Simulation summary

DFT (r2SCAN) run on Cd1 Se3 Zn2 (P3m1), under 1.5 GPa pressure finished: cell volume per atom = 24 Å³/atom
DFT-LDA run on Li1 S8 (P1̄), under 3 GPa pressure finished: cell volume per atom = 18 Å³/atom
PET-OMAD-S (machine-learned potential) run on Au1 Cs3 K2 Sb2 (R3̄m), ε_biax = +2.4% in the (0001) plane finished: cell volume per atom = 41 Å³/atom
r2SCAN+SOC run on Ga1 Pd1 Pt2 (Fmmm) finished: cell volume per atom = 15 Å³/atom
HSE12 run on C1 Ge7 (Amm2) finished: cell volume per atom = 20 Å³/atom
hybrid DFT (HSE06) run on C1 Mo2 Zn1 (P6̄m2) finished: cell volume per atom = 13 Å³/atom
vdW-DF-C09 run on ZrTi2Ag (P4/mmm) finished: cell volume per atom = 18 Å³/atom
DFT (PBEsol) run on Mn1 Ta2 (P2₁/m) finished: cell volume per atom = 15 Å³/atom
rVV10 run on Al1 Sn1 Te3 (P3̄1m) finished: cell volume per atom = 33 Å³/atom
hybrid DFT (HSE06) run on Ag1 Cu1 Ge1 S3 Se1 Sr1 (P1), under 8 GPa pressure (remark: doubtful: this method may have relaxed the cell to another structure than the given one) finished: cell volume per atom = 20 Å³/atom
DFT (r2SCAN) run on Br1 Cs1 H2 Sn1 (Cm) finished: cell volume per atom = 30 Å³/atom
DFT (PBEsol) run on Ag3 As1 S4 (Pmn2₁) finished: cell volume per atom = 22 Å³/atom; vs experiment: volume 22.33 Å³/atom (diffraction)
DFT (r2SCAN) run on ZrTaAl4 (F-43m) finished: cell volume per atom = 17 Å³/atom
DFT (r2SCAN) run on Cu2 Ir2 Mo1 W3 (C222) finished: cell volume per atom = 14 Å³/atom
r2SCAN-L run on As2 Ca1 O6 (P3̄1m) finished: cell volume per atom = 12 Å³/atom
DFT (PBEsol) run on Ag1 La1 Zn2 (Fm3̄m) finished: cell volume per atom = 20 Å³/atom
DFT (PBEsol) run on Cd5 S1 Se2 Te2 (R3m) (remark: doubtful) finished: cell volume per atom = 24 Å³/atom
PET-OMAD-S (machine-learned potential) run on ScAgSe2 (P-3m1), at 1 GPa finished: cell volume per atom = 21 Å³/atom
hybrid DFT (HSE06) run on CoIrGe2 (Pmn21), -2% uniaxial strain along [010] (remark: doubtful: it relaxed to a cell whose proportions differ from the given one's by over 8%) finished: cell volume per atom = 14 Å³/atom
rSCAN run on YPtAs (P-6m2) finished: cell volume per atom = 20 Å³/atom
DFT-LDA run on KLiAl2Si2 (P4mm) finished: cell volume per atom = 22 Å³/atom
r2SCAN+rVV10 run on Hf1 Se2 Te2 W1 (P6̄m2) finished: cell volume per atom = 25 Å³/atom
r2SCAN+rVV10 run on Br6 Pb2 Sn1 (R3̄m), under 2 GPa pressure finished: cell volume per atom = 32 Å³/atom
MACE-MPA-0+D3(BJ) (machine-learned potential) run on S4 Se2 Sn2 Zr1 (P3m1) finished: cell volume per atom = 23 Å³/atom
PET-OMat-S (machine-learned potential) run on ordered CoS₀.₅Te₀.₅ (P4̄m2) finished: cell volume per atom = 18 Å³/atom
hybrid DFT (HSE06) run on Al3 In3 N1 P5 (P3m1), ε_[11̄00] = +0.5%, uniaxial finished: cell volume per atom = 21 Å³/atom
BLYP run on Y6In2GaP3 (C2/m) finished: cell volume per atom = 27 Å³/atom
BEEF-vdW run on ordered TiGe₀.₅Si₁.₅ (P4/mmm) finished: cell volume per atom = 15 Å³/atom
DFT (r2SCAN) run on lime (CaO) finished: cell volume per atom = 14 Å³/atom; vs experiment: volume 13.92 Å³/atom (298 K, diffraction)
DFT (r2SCAN) run on Al1 Ga2 Ti1 (I4/mmm) finished: cell volume per atom = 15 Å³/atom
MACE-MPA-0 (machine-learned potential) run on Co3 Si2 (R3̄m) finished: cell volume per atom = 12 Å³/atom
r2SCAN+D3(BJ) run on Mo2 S4 Te2 W1 (Cm), ε_[010] = +1%, uniaxial finished: cell volume per atom = 21 Å³/atom